First-principles data

Task: estimate the r2SCAN result for Fe₂Co in P3̄m1.
Answer: incompressibility 199 GPa

Task: estimate the r²SCAN+U result for Mo₂O₃(PO₄)₂ in Fmm2 (temperature: 300).
Answer: r2SCAN+U Boltzmann-transport lattice thermal conductivity κl along the highest-κ direction at room temperature 2.37 W m⁻¹ K⁻¹, average κL at room temperature without isotope scattering (r2SCAN+U, phonon BTE) 1.56 W m⁻¹ K⁻¹, four-phonon contribution to the total scattering rate of heat-carrying phonons at room temperature (BTE, r2SCAN+U) 32.2 %, r2SCAN+U BTE phonon MFP at 50% thermal conductivity accumulation at room temperature 1.4 nm, lattice thermal conductivity along the a axis at room temperature from the Boltzmann transport equation with r2SCAN+U 1.24 W m⁻¹ K⁻¹ and κ_lat,b (300 K, BTE, r²SCAN+U) 2.37 W m⁻¹ K⁻¹

Task: estimate the PBEsol result for CsYZnS₃ in Cmcm.
Answer: incompressibility 31 GPa

Q: What does HSE06 give for Ga₂Se₅ in I4/m?
A: The ΔEf is -0.44 eV/atom.

Q: What does r2SCAN give for Co4Zn9 in I-43m?
A: The ΔEf is -0.05 eV/atom.

Task: estimate the HSE06 result for AgCuO2 in C2/m.
Answer: atomic volume 13.2 Å³/atom
When AgCuO2 (R-3m) is measured, the volume is 12.39 Å³/atom (diffraction).

Q: What does r2SCAN give for LiTiO2 in P-4m2?
A: The atomic volume is 9.0 Å³/atom.

Task: estimate the Boltzmann equation in the hybrid HSE06 result for AlHf₆O₉N₃ in R3 (temperature: 300).
Answer: average κL at room temperature (HSE06, BTE) 3.41 W m⁻¹ K⁻¹, lattice thermal conductivity along the least conductive direction at room temperature (BTE, HSE06) 2.78 W m⁻¹ K⁻¹, ratio of maximum to minimum directional lattice thermal conductivity at room temperature from the Boltzmann transport equation with HSE06 1.68, mean relative phonon linewidth at room temperature (BTE, HSE06) 2.65 % and coherence fraction κC/κL at room temperature (HSE06, BTE) 15.82 %

Q: What does r²SCAN+U give for rock-salt manganese monoxide?
A: The ΔEf is -1.97 eV/atom.
Measurements on it find a formation enthalpy of -385.1 kJ/mol (cubic, 298 K).

Q: What does r2SCAN give for Ta₂Mo₄C₃N₃ in Amm2?
A: The atomic volume is 10.4 Å³/atom.

Task: estimate the Boltzmann equation in r²SCAN+U result for VO in P63/mmc (temperature: 300).
Answer: r2SCAN+U BTE mode-averaged phonon linewidth normalized by frequency at room temperature 0.69 % and wave-like tunneling fraction of the lattice thermal conductivity at room temperature from the Boltzmann transport equation with r2SCAN+U 0.19 %

Task: estimate the r²SCAN+rVV10 result for Mg₂PtAu in Fm3̄m.
Answer: ΔEf -0.71 eV/atom